First-principles data

At the HSE06 hybrid DFT level, Ru replacing Sn in 2H-tin(IV) sulfide (P-3m1, No. 164) (1 out of 9) shows a calculated maximum bandgap in the neighbourhood of the Fermi energy of 0.895 eV, a calculated energy gap between occupied and unoccupied states of 0.323 eV, a total spin moment ms of the cell of 2 Bohr magnetons and a maximum site-projected spin moment of 1.465 Bohr magnetons. In experiments on undoped SnS2 (2H polytype, hexagonal layered, P-3m1), the band gap is 2.25 eV (single crystal, 300 K, FTIR optical absorption).
At the DFT (PBEsol) level, monoclinic Sn2PbCs2Te4 (C2/m, No. 12) shows an orientationally averaged effective hole mass (harmonic average) of 0.458 m0, a Hill-averaged shear modulus GH of 10.27 GPa, a Hill-averaged Young's modulus of 26.24 GPa, a VRH Poisson's ratio of 0.278 and a polycrystalline P-wave velocity of 2.389 km s⁻¹.
At the DFT (PBEsol) level, a neutral Te-on-Ga antisite defect in monoclinic Ga2In3Te5 (C2/m, No. 12) (30-atom supercell, elemental reference states) shows a formation energy of 0.7 eV.
At the optB88-vdW level, the orthorhombic Sn2Au3Mg8(010) surface (Cmmm, No. 65) (film 6.8 angstroms in thickness) shows a calculated band gap Eg of 0.0 eV.
At the r2SCAN+rVV10 level, Ga substituting for Al (site 4 of 4) in Pt3Ni4Al7 (P4/mmm) (7.14% Ga) shows a N(E) within ~0.4 eV of EF of 0.378 states/eV per atom.
At the TASK level, Br replacing S (site 4 of 5) in triclinic Ga8Te3S5 (P1, No. 1) (1 out of 10) shows a calculated maximum bandgap in the neighbourhood of the Fermi energy of 1.244 eV and a calculated energy gap between occupied and unoccupied states of 0.000 eV.
At the r2SCAN meta-GGA level, Pt replacing Ni in rhombohedral Cu3Ni2Co2 (R-3m, No. 166) (12.5% Pt-doped) shows a N(E) within ~0.4 eV of EF of 0.724 states/eV per atom, a spin polarisation near the Fermi level of -60.34 %, a total spin moment ms of the cell of 19.98 Bohr magnetons and a maximum site-projected spin moment of 1.938 Bohr magnetons.
According to N12-SX, the (100) surface of Pb4SnSSe4 (I4/m) (4.8 Å film) has a calculated band gap Eg of 0.8 eV.
According to DFT (PBEsol), tetragonal AgBa2 (I4/mmm, No. 139) has a N(E) within ~0.2 eV of EF of 0.934 states/eV per atom, a mean magnitude of the group velocity on the Fermi surface of 3.870 10⁵ m/s, a Hill-averaged shear modulus GH of 10.37 GPa, a Hill-averaged Young's modulus of 25.95 GPa, an elastic stiffness c11 of 37.21 GPa and an elastic stiffness c12 of 10.05 GPa.
At the r2SCAN meta-GGA level, CaY2Au3 (P4/mmm) shows a cell parameter a of 3.593 angstrom, a lattice parameter c of 10.83 angstrom, a density ρ of 9.605 g cm⁻³, a nearest-neighbor distance averaged over all atoms of 3.070 angstrom and a shortest interatomic distance d_min of 3.022 angstrom.
According to optPBE-vdW, a neutral Hf vacancy defect in tetragonal Al2GaHf (I4/mmm, No. 139) (36-atom supercell, elemental reference states) (remark: doubtful: it includes the strain energy of another functional's geometry) has a formation energy of 2.5 eV.
According to HSE06 hybrid DFT, the rhombohedral Cr3N2(0001) surface (R-3c, No. 167) (film 9.4 angstroms in thickness) has a N(E) within ~0.2 eV of EF of 0.529 states/eV per atom.